crystal, symmetry, case, method, result, experiment
Zr2CrAu, No. 225, cell parameters taken from Zr2MoAu, DFT-r2SCAN, net magnetization 0.51 μ_B/atom, -
wurtzite GaP, -, +3% (11-20) biaxial strain, B3LYP, calculated band-gap energy 2.34 eV, "GaP (P63mc): band gap 2.19 eV (nanostructure, film, 10 K, photoluminescence excitation)"
D019 MoCo3, -, -, DFT-r2SCAN, lowest optical-branch frequency at the BZ center (negative for an imaginary mode) 130.3 cm-1, -
CaFe2O4-type SrIn2O4, -, "+2.4% strain along the [001] axis, no transverse cell relaxation", DFT-PBEsol, static k value 15.4, "unstrained SrIn2O4 (Pnma): static permittivity 11.2 (polycrystal, infrared reflectivity)"